First-principles data

* dibismuth triselenide in Cm: GFN1-xTB (tight binding) bulk modulus 42 GPa [expt.: Bi2Se3 (rhombohedral tetradymite, R-3m): bulk modulus 53 GPa (300 K, high-pressure powder XRD)]
* Pt5Zn2Al in Pbam: DFT (PBEsol) bulk modulus 222 GPa
* CaMgAgGaSe4 in I-4: HSE06 hybrid DFT bulk modulus 45 GPa
* Sr2MgZn in P4/mmm: HSE06 hybrid DFT bulk modulus 21 GPa
* HfIr₂Y in Immm: MACE-MPA-0 (machine-learned potential) (remark: doubtful) bulk modulus 166 GPa
* La₃Ni₄O₁₀Y in Pm: DFT (PBEsol) bulk modulus 146 GPa
* Ag₂HgS₃SnTe in Cm: SevenNet-l3i5+D3(BJ) (machine-learned potential) bulk modulus 39 GPa
* BaIr8P4 in I4/m: DFT (PBEsol) bulk modulus 227 GPa